DFT results

Crystal & Symmetry & Case & Method & Result & experiment \\
\hline
Fe$_2$La & Fd$\bar{3}$m & - & mTASK & magnetic moment per atom 1.42 Bohr magnetons per atom & - \\
PtRh$_2$Zn & Cmmm & - & r2SCAN+SOC & V/N 14.0 Å3/atom & - \\
Mg$_4$O$_4$SSr & C2/m & - & DFT-r2SCAN & mass per unit volume 3.595 g cm⁻³; average nearest-neighbor distance ⟨d$_{NN}$⟩ 2.133 Å; unit-cell edge length a 11.30 Å; cell length b 3.229 Å; lattice constant c 7.839 Å; conventional unit cell angle β 114.9 ° & - \\
Cl$_2$F$_2$PbRb$_2$ & I4/mmm & - & DFT-PBEsol & lowest optical phonon frequency at Γ (imaginary shown as negative) -50.77 cm-1; ⟨ε$_∞$⟩ 2.887; isotropically averaged refractive index n(λ → ∞) 1.699; birefringence Δn (n$_e$ − n$_o$) 0.088 & - \\
CaCdN$_4$Si$_2$ & I$\bar{4}$ & fixed CaZnSi$_2$N$_4$ cell & B3PW91 & calculated band-gap energy 4.31 eV & - \\
Sc2AsO2 & I4/mmm & - & DFT-r2SCAN & formation energy per atom -2.83 eV per atom & - \\
Al$_4$In$_2$P$_3$Sb$_3$ & P3m1 & ε$_{biax}$ = -1% in the (11$\bar{2}$0) plane & DFT-HSE06 & calculated band-gap energy 0.29 eV & - \\
Hf$_3$Sn$_2$Ta$_3$ & R32 & - & mBEEF & V/N 19.4 Å3/atom & - \\
Zn4InGaO7 & P63/mmc & +1.2% biaxial strain in the (0001) plane & r2SCAN+D3(BJ) & ⟨ε$_∞$⟩ 4.180; isotropically averaged refractive index n(λ → ∞) 2.044 & - \\
Pb$_3$Se$_5$Zn$_2$ & R3m & ε$_{biax}$ = -1% in the (0001) plane & r2SCAN+rVV10 & lowest optical phonon frequency at Γ (imaginary shown as negative) 20.57 cm-1 & - \\
CuNi$_2$Ta & I$\bar{4}$m2 & - & r2SCAN+rVV10 & electronic density of states near the Fermi level (within about 0.2 eV) 0.918 states/eV per atom; mean Fermi velocity ⟨v$_F$⟩ 1.988 10⁵ m/s & - \\
rocksalt titanium nitride & - & ε$_{biax}$ = +2.4% in the (111) plane & r2SCAN-L & V/N 9.8 Å3/atom & unstrained TiN (Fm-3m): volume = 9.49 Å³/atom (diffraction) \\